Simulation summary

Within r2SCAN, L12 MnPd3(110) surface is found to have a surface energy σ of 1.76 J/m². Ac2Ca3Sn4 (P21/c) was studied in r2SCAN, where its EPC constant λ at a p-type doping level of 0.05 holes/atom (r2SCAN) equals 0.31, its logarithmic average phonon frequency ω_log at 0.05 holes per atom in r2SCAN equals 11.1 meV, its r2SCAN superconducting transition temperature from anisotropic theory with 0.05 holes per atom equals 0.0 K and its superconducting critical temperature Tc at a hole concentration of 0.05 per atom in r2SCAN equals 0.0 K. OS4Zn5 (I-4m2) was studied in HSE06, where its computed E_gap equals 2.79 eV. MgY2Zn3(10-13) surface (P-3m1) was studied in r2SCAN, where its surface energy σ equals 1.21 J/m². Experimentally, Be2C (Fm-3m) has a volume of 6.77 Å³/atom (diffraction). Within r2SCAN, beryllium carbide (Be2C) (Fm-3m) is found to have a volume per atom of 6.7 A^3/atom. In2As2Te5 (P-3m1) was studied in r²SCAN+rVV10, where its density ρ equals 6.48 g cm⁻³, its energy above the lowest-energy combination of other phases equals 98 meV per atom, its cohesive energy per atom equals 2.78 eV/atom and its total DOS at the Fermi energy equals 0.37 per eV per atom. Al3N4Y (Cm) was studied in r²SCANh, where its static relative permittivity equals 10.1. CdPtSr (Pnma) was studied in the Boltzmann equation for a metal (on r²SCAN's electron-phonon coupling, with PBEsol's spin-orbit correction), where its electron MFP at 300 K equals 13.2 nm, its resistivity due to phonon scattering at 300 K, calculated with the r2SCAN functional and any correction for spin-orbit interaction equals 18.12 μΩ·cm, its r2SCAN square-wire resistivity ρ (w = 8 nm, T = 300 K, any SOC correction included) equals 27.0 μΩ·cm, its Drude relaxation time at 300 K (r2SCAN, with any spin-orbit correction) equals 19.6 fs, its ρ_max/ρ_min over directions (r2SCAN, SOC-corrected where applicable) equals 1.32 and its phonon-limited resistivity at 300 K along the most conductive direction (r2SCAN, with any spin-orbit correction) equals 15.21 μΩ·cm. Ba2Fe2LiN3 (C2/c) was studied in r2SCAN, where its shear modulus equals 31.4 GPa and its modulus of elasticity in tension equals 82 GPa. Ir2Si (Pnma) was studied in r2SCAN, where its volume per atom equals 13.4 A^3/atom. Within r2SCAN, the (001) surface of Y2Tc2C3 (C2/m) is found to have a work function Φ of 4.36 eV. LiMg8Sc2 (I4/mmm) was studied in r2SCAN (remark: the magnetic order is undecided), where its magnetization M equals 0.13 μB/atom. Within r2SCAN, CdMg3O4(010) surface (Pmn21) is found to have a surface energy σ of 1.23 J/m². sulfur (S) (P3221) was studied in HSE06, where its computed direct gap Eg^dir equals 3.00 eV. O4VZr(010) surface (P2/c) was studied in r2SCAN, where its work function Φ equals 5.54 eV. Within r²SCAN, averaged at 300 K, over all directions, O8TiW2 (C2/c) is found to have a mean hole effective mass mh* of 2.83 m_0. ScMgSn (I4/mmm) was studied in r2SCAN, where its r.m.s. velocity on the Fermi surface equals 4.78 10⁵ m/s. Within Eliashberg theory (on r²SCAN's linear response, with PBEsol's spin-orbit correction), Ag6Ca3Sn5 (Immm) is found to have a λ⟨ω²⟩ of 65.1 meV² and a logarithmic moment ω_log of the Eliashberg spectral function at the r2SCAN level, after any spin-orbit correction of 8.3 meV. Within r²SCAN+rVV10, Ir2Sc3 (I4/mmm) is found to have an E_f of -0.88 eV/atom. Within r²SCAN+U, scheelite-type barium tungstate(112) surface (I41/a) is found to have a surface energy σ of 0.53 J/m². Within r2SCAN, dizirconium silicide (Zr2Si) (I4/mcm) is found to have a spectral width of the hyperbolic region of 0.00 eV, a chroma C* of 4, a L* value of 76, an a* (redness/greenness) of 4, a b* (yellowness/blueness) of 1 and a minimum plasma energy over polarizations of 2.86 eV. Experiment gives Si3N4 (c (cubic), Fd-3m) a band gap of 4.8 eV. β-silicon nitride (P63/m) was studied in HSE06, where its computed direct gap Eg^dir equals 6.00 eV. Within G₀W₀@r²SCAN (with r²SCAN's spin-orbit coupling added), Ge2N3H (Cmc21) is found to have a computed spin-orbit-corrected G0W0 minimum direct gap of 5.22 eV and a computed difference between the direct and fundamental band gaps (G0W0+SOC) of 0.18 eV. D022 niobium trialuminide (I4/mmm) was studied in r2SCAN, where its shear modulus equals 115 GPa and its modulus of elasticity in tension equals 269 GPa.